Computed values

Pd4CoCu3O8 (space group R-3m, rhombohedral) was studied in HSE06, where its calculated VBM–CBM gap equals 0.00 eV.
Within HISS+SOC, the (1 1 0) surface plane of Ga3PAs2 (space group C222_1, orthorhombic) (film thickness 10.6 Å) is found to have a calculated minimum direct band gap of 1.844 eV.
Within r²SCAN+SOC, the (10-10) surface of Y6GaAs2 (space group P-62m) (6.8 Å film) is found to have a density of states N(E) averaged over approximately EF ± 0.2 eV of 1.039 states/eV per atom.
TiTa6W (space group Pm-3, cubic) was studied in HSEsol, where its density of states N(E) averaged over approximately EF ± 0.4 eV equals 0.646 states/eV per atom.
Hf3Zr3GaSb2 (space group P-62m, hexagonal) was studied in GAM, where its density of states N(E) averaged over approximately EF ± 0.2 eV equals 0.374 states/eV per atom.
The (10-10) surface plane of HfRh3Ge2 (space group P6_3/mmc, hexagonal) (film thickness 11.0 Å) was studied in PBEsol, where its density of states N(E) averaged over approximately EF ± 0.2 eV equals 0.399 states/eV per atom.
Within PET-MAD-S 1.6 (machine-learned potential), Ba2ZnBi2 (space group Ibam, orthorhombic) is found to have a ΔHf of -0.95 eV atom⁻¹.
Within HSE06, a neutral O monovacancy (next to 2 Ge and 1 Sc) in Sc4GeO8 (space group C2/m, monoclinic) (26-atom supercell, elemental reference states) is found to have a ΔEf of 4.46 eV.
Within vdW-DF2, La4IrPdTe2 (space group P2/m) is found to have a density of states N(E) averaged over approximately EF ± 0.4 eV of 0.657 states/eV per atom.
The (11-20) surface plane of CoPt2Cu (space group R3m, rhombohedral) (film thickness 4.0 Å) was studied in r2SCAN, where its mean nearest-neighbour distance equals 2.474 Å, its vertical distance between the film's topmost and bottommost nuclei equals 2.603 Å and its shortest interatomic distance equals 2.211 Å.
Within r2SCAN, a neutral Ag monovacancy in Nb4AgSnC2 (space group P-6m2, hexagonal) (periodic cell with 32 atoms) is found to have a density of states N(E) averaged over approximately EF ± 0.4 eV of 0.535 states/eV per atom.
Rb2Be8AsP5 (space group P2/m) was studied in r2SCAN, where its hole effective mass (harmonic mean over directions) equals 0.391 mₑ and its mixing enthalpy with respect to R-3m RbBe4P3 and R-3m RbBe4As3 equals 1.195 meV atom⁻¹.
Within HISS, the (0 0 1) surface plane of KBH4 (space group P4_2/nmc, tetragonal) (film thickness 13.0 Å) is found to have a calculated minimum direct band gap of 7.514 eV.
PtSnS4 (space group C2/m) was studied in rev-vdW-DF2, where its cell volume per atom equals 20.9 Å^3/atom.
Within HSE06, Ti3TaCo4Si4 (space group Pmm2) is found to have a calculated VBM–CBM gap of 0.00 eV.
InGaAlP3 (space group Cc, monoclinic) was studied in r²SCAN+D3(BJ) (remark: doubtful), where its electron effective mass m* equals 0.36 mₑ.
Within PET-OMat-S (machine-learned potential), the (1 0 0) surface plane of W3CrB4 (space group Imm2, orthorhombic) (film thickness 7.7 Å) is found to have a surface energy per unit area of 3.46 J/m².
Within MVS, the (1 1 0) surface plane of Zr2AuZn (space group P4/mmm, tetragonal) (film thickness 4.4 Å) is found to have an E_vac − EF of 3.82 eV.
TaW2Mo (space group Imm2) was studied in r2SCAN, where its a-axis lattice constant equals 3.193 Å, its lattice parameter b equals 4.519 Å, its c-axis lattice parameter equals 9.021 Å, its calculated density equals 16.45 g/cm^3, its mean nearest-neighbour distance equals 2.745 Å and its shortest interatomic distance equals 2.736 Å.
Within PBEsol, MgS (space group P42/mnm) is found to have an elastic constant C11 of 49.65 GPa, an elastic constant C12 of 51.48 GPa, an elastic constant C13 of 48.75 GPa, an elastic constant C33 of 94.96 GPa and an elastic constant C44 of 15.63 GPa.
When MgGeO3 (Pbca) is measured, the optical gap is 5.68 eV (polycrystal, 295 K, diffuse reflectance). post-perovskite MgGeO3 was studied in DD-RSH-CAM, where its calculated largest energy gap near the Fermi level equals 6.483 eV and its calculated E_LUMO − E_HOMO equals 6.483 eV.
A neutral Mg monovacancy in MgAu5As (space group P4/mmm, tetragonal) (28-atom supercell, elemental reference states) was studied in MACE-MPA-0 (machine-learned potential), where its ΔEf equals 1.85 eV.
Within rVV10, Sb substituting for S (site 3 of 3) in WMoS3Se (space group Pmc21) (1 in 12) is found to have a substitution energy E_sub of 2.57 eV.
The (0 1 0) surface plane of K2AuCoO4 (space group Amm2, orthorhombic) (film thickness 8.8 Å) was studied in r2SCAN, where its surface energy per unit area equals 0.24 J/m².
Ga4Fe4N (space group I4/mmm) was studied in PBEsol, where its calculated density equals 8.110 g/cm^3, its mean nearest-neighbour distance equals 2.094 Å, its a-axis lattice constant equals 5.872 Å, its c-axis lattice parameter equals 6.133 Å, its mean Fe NN distance equals 2.140 Å and its mean Ga NN distance equals 2.148 Å.
Ge2BiSbTe6 (space group Cm, monoclinic) was studied in PBEsol, where its density of states N(E) averaged over approximately EF ± 0.4 eV equals 0.370 states/eV per atom and its mixing enthalpy with respect to C2/m GeBiTe3 and C2/m GeSbTe3 equals 1.049 meV atom⁻¹.
Within SevenNet-l3i5+D3(BJ) (machine-learned potential), neutral antisite Se on the Te sublattice (site 5 of 5) in a sheet of In2Ga4Te5Se (36-atom supercell, elemental reference states) is found to have a ΔEf of -0.40 eV.
Within r2SCAN, RbMgRhCl6 (space group P312, trigonal) (remark: doubtful) is found to have an electron effective mass m* of 6.59 mₑ.
Within PBEsol, Ti3ZnN (space group Cmcm, orthorhombic) is found to have a density of states N(E) averaged over approximately EF ± 0.4 eV of 0.711 states/eV per atom.
A sheet of AsSe2 (space group C2) (1 layer) was studied in r²SCAN+D3(BJ), where its hole effective mass (harmonic mean over directions) equals 0.430 mₑ.
Within PET-OMAD-S (machine-learned potential), Y4RuIr2 (space group R-3m, rhombohedral) is found to have a lowest zone-centre optic mode frequency (negative when imaginary) of 74.52 cm⁻¹.
Within PBEsol, K4Mg4As2BiSb (space group I4mm) is found to have a ΔHf of -0.60 eV atom⁻¹.